ScHf2Ag [Pmma] was studied in r2SCAN meta-GGA, where its calculated E_g^SOC equals 0.00 eV.
Within r2SCAN+rVV10, PdNbTe2 [P2_1/c] is found to have a calculated E_g^SOC of 0.00 eV.
Within r2SCAN meta-GGA, GaZn3Th [I4mm] is found to have a calculated E_g^SOC of 0.00 eV.
Within r2SCAN+rVV10, Au2PdSb6 [P-31m] is found to have a calculated E_g^SOC of 0.00 eV.
W2La2Si2C [C2/m] was studied in r2SCAN meta-GGA, where its calculated E_g^SOC equals 0.00 eV.
Hf2TiNi2Pt2As4 [Pm] was studied in HSE06 hybrid DFT, where its calculated E_g^SOC equals 0.00 eV.
Within r2SCAN meta-GGA, Tl13Na3K8 [R-3m] is found to have a calculated E_g^SOC of 0.00 eV. Experimentally, it has a band gap of 0 eV (metallic, no gap).
Cu2IrSc8 [C2/m] was studied in r2SCAN meta-GGA, where its calculated E_g^SOC equals 0.00 eV.
Within r2SCAN meta-GGA, GaZnPtMn [I-4m2] is found to have a calculated E_g^SOC of 0.00 eV.
Within r2SCAN meta-GGA, PtV6Ge [Pm-3] is found to have a calculated E_g^SOC of 0.00 eV.
Within HSE06 hybrid DFT, PdTe2 [Pnma] is found to have a calculated E_g^SOC of 0.00 eV. Experiment gives PdTe2 (C6, P-3m1) a band gap of 0 eV (a metal, no gap).
Ca2Sc2Sn2O [I4/mmm] was studied in HSE06 hybrid DFT, where its calculated E_g^SOC equals 0.00 eV.